Simulation summary

Q: What does HSE give for Zr3B2 (P4/mbm)?
A: The formation enthalpy is -0.5 eV atom⁻¹.

Q: What does RPA@PBEsol give for Fe₅PtNi₂ (I4/mmm) (remark: doubtful: it includes the strain energy of another functional's geometry)?
A: The formation enthalpy is -0.1 eV atom⁻¹.

Task: estimate the SevenNet-0 (machine-learned potential) result for CrGa₂As₂ (Ibam).
Answer: formation enthalpy -0.2 eV atom⁻¹

Q: What does MACE-MPA-0 (machine-learned potential) give for Ga₂SiSe (Aem2)?
A: The formation enthalpy is -0.2 eV atom⁻¹.

Q: What does r²SCAN give for Ta₂NbIr₃Ga₃ (Amm2)?
A: The formation enthalpy is -0.6 eV atom⁻¹.

Q: What does r2SCAN+D3(BJ) give for In2PAs (P4/mmm)?
A: The formation enthalpy is -0.1 eV atom⁻¹.

Task: estimate the HSE result for Ag3HfRh8 (P3m1).
Answer: formation enthalpy -0.1 eV atom⁻¹

Task: estimate the RPA@PBEsol result for Fe₃Al (I4/mmm) (ferromagnetic) (remark: doubtful: it includes the strain energy of another functional's geometry).
Answer: formation enthalpy -0.1 eV atom⁻¹
In the lab, Fe3Al (Fm-3m) shows a formation enthalpy of -78 kJ/mol, or -0.202 eV/atom (assessed experimental data).

Q: What does mBEEF give for Sc₂InTe (R3m)?
A: The formation enthalpy is -0.7 eV atom⁻¹.

Q: What does GGA-PBEsol give for V₂Fe₃Al (P4/mmm)?
A: The formation enthalpy is -0.4 eV atom⁻¹.

Task: estimate the MACE-MPA-0 (machine-learned potential) result for Y₃Co₂Sn₃ (C2/m).
Answer: formation enthalpy -0.5 eV atom⁻¹

Task: estimate the r²SCAN result for Hg₃Sn₂Se₅ (I4/mmm).
Answer: formation enthalpy -0.2 eV atom⁻¹